1. InGe in P-3m1: DFT-r2SCAN magnetization M 0.00 μB/atom
2. Bi$_{4}$Te$_{5}$ in C2/m: HSE06+D3 magnetization M 0.00 μB/atom
3. Mg$_{3}$IrO$_{6}$ in P$\bar{3}$1c: DFT-r2SCAN (remark: the magnetic order is undecided) magnetization M 0.00 μB/atom
4. TiGeRuO$_{6}$ in P2$_{1}$: DFT-r2SCAN magnetization M 0.00 μB/atom
5. CuCoIn$_{2}$Se$_{5}$ in Pm: r2SCAN+rVV10 magnetization M 0.01 μB/atom
6. NiAs-type MgO in P63/mmc: r2SCAN+U magnetization M 0.00 μB/atom
7. Mo$_{3}$Ag$_{2}$Si$_{5}$ in Pmmn: DFT-r2SCAN magnetization M 0.00 μB/atom
8. GeNbSbO$_{5}$ in P1: r2SCAN+rVV10 magnetization M 0.00 μB/atom
9. Ti$_{4}$B$_{2}$N in Pmn2$_{1}$: DFT-r2SCAN magnetization M 0.00 μB/atom
10. Ni2ZnAs2 in P-6m2: r2SCAN+rVV10 magnetization M 0.00 μB/atom
11. CuAl$_{2}$SiTe$_{6}$ in P3: r2SCAN+rVV10 magnetization M 0.00 μB/atom
12. Cu3FeRh4O9 in R3m: r2SCAN+U (remark: the magnetic order is undecided) magnetization M 0.00 μB/atom
13. Sc2HfN in C2/m: DFT-r2SCAN (remark: the magnetic order is undecided) magnetization M 0.11 μB/atom
14. Cu$_{2}$CdMn(AsO$_{4}$)$_{2}$ in C2/m: r2SCAN+U magnetization M 0.00 μB/atom
15. CoNi$_{3}$ in P6$_{3}$/mmc: DFT-r2SCAN magnetization M 1.05 μB/atom; vs experiment: Co0.25Ni0.75 (alloy, Fm-3m): saturation moment per atom = 0.89 μB
16. FeNiGe in P6$_{3}$/mmc: DFT-r2SCAN magnetization M 0.00 μB/atom
17. HfTaFe$_{4}$ in F$\bar{4}$3m: DFT-r2SCAN magnetization M 1.24 μB/atom
18. CuFeO$_{2}$ in Amm2: r2SCAN+U magnetization M 0.00 μB/atom; vs experiment: CuFeO2 (delafossite, rhombohedral, R-3m): saturation moment per atom = 1.25 μB (powder, in a saturating field, 8 K, pulsed-field magnetization)
19. LiV8O12 in Cc: r2SCAN+U magnetization M 0.00 μB/atom
20. Cu$_{2}$Mo$_{2}$Te$_{5}$ in P2$_{1}$/m: r2SCAN+rVV10 magnetization M 0.00 μB/atom
21. AgV$_{2}$O$_{5}$ in P$\bar{1}$: r2SCAN+U (remark: the magnetic order is undecided) magnetization M 0.12 μB/atom
22. CsBi5Fe6O17 in C2: r2SCAN+rVV10 magnetization M 0.00 μB/atom
23. hexagonal ReB$_{2}$: DFT-r2SCAN magnetization M 0.00 μB/atom
24. Mg3(BO3)(CO3)(OH) in P-1: DFT-HSE06 magnetization M 0.00 μB/atom